Computed values

r2SCAN+rVV10 run on triclinic Th2Te4O11Cl2 (space group P-1) (remark: without LO-TO splitting) finished: highest optical phonon frequency at Γ = 856 cm^-1
r2SCAN+rVV10 run on zinc-blende sodium chloride (remark: without LO-TO splitting) finished: highest optical phonon frequency at Γ = 209 cm^-1 [expt.: NaCl (Fm-3m): highest zone-centre phonon 164 cm⁻¹ (film, far-infrared transmission)]
r2SCAN+rVV10 run on triclinic TlTaBr5Cl3 (space group P1) (remark: without LO-TO splitting) finished: highest optical phonon frequency at Γ = 361 cm^-1
r2SCAN+rVV10 run on LiSb5S8 (space group P-1) (remark: without LO-TO splitting) finished: highest optical phonon frequency at Γ = 401 cm^-1
r²SCAN run on cubic Cu4SiS4 (space group Pa-3) (remark: without LO-TO splitting) finished: highest optical phonon frequency at Γ = 506 cm^-1
r2SCAN+rVV10 run on hexagonal Nd3AgSiSe7 (space group P6_3) (remark: without LO-TO splitting) finished: highest optical phonon frequency at Γ = 448 cm^-1
r²SCAN run on zircon-type lutetium phosphate (space group I4_1/amd) (remark: without LO-TO splitting) finished: highest optical phonon frequency at Γ = 1068 cm^-1 [expt.: highest zone-centre phonon 1069 cm⁻¹ (single crystal, polarized micro-Raman at room temperature)]
r²SCAN run on monoclinic RbKWO4 (space group Cm) (remark: without LO-TO splitting) finished: highest optical phonon frequency at Γ = 941 cm^-1
r²SCAN run on hexagonal lead fluoride (space group P6_3mc) (remark: without LO-TO splitting) finished: highest optical phonon frequency at Γ = 303 cm^-1 [expt.: PbF2 (Fm-3m): highest zone-centre phonon 257 cm⁻¹ (300 K, Raman scattering)]
r²SCAN run on tetragonal Na2Li7As3 (space group P4/mmm) (remark: without LO-TO splitting) finished: highest optical phonon frequency at Γ = 433 cm^-1
r2SCAN+D4 run on orthorhombic cadmium iodate (space group P2_12_12_1) (remark: without LO-TO splitting) finished: highest optical phonon frequency at Γ = 788 cm^-1 [expt.: highest zone-centre phonon 813 cm⁻¹ (powder, 35 K, infrared absorbance)]
r²SCAN run on hexagonal SrZrN2 (space group P6_3/mmc) (remark: without LO-TO splitting) finished: highest optical phonon frequency at Γ = 605 cm^-1
r²SCAN run on tetragonal Li7O2BrCl2 (space group I4/mmm) (remark: without LO-TO splitting) finished: highest optical phonon frequency at Γ = 606 cm^-1
r²SCAN run on CsTaB2O6 (space group Pmn21) (remark: without LO-TO splitting) finished: highest optical phonon frequency at Γ = 1532 cm^-1
r²SCAN run on BaSbO3 (space group P-1) (remark: without LO-TO splitting) finished: highest optical phonon frequency at Γ = 668 cm^-1 [expt.: BaSbO3 (breathing-distorted cubic perovskite, Fm-3m): highest zone-centre phonon 672 cm⁻¹ (powder, Raman scattering)]
r2SCAN+rVV10 run on hexagonal KAgTe (space group P6_3/mmc) (remark: without LO-TO splitting) finished: highest optical phonon frequency at Γ = 148 cm^-1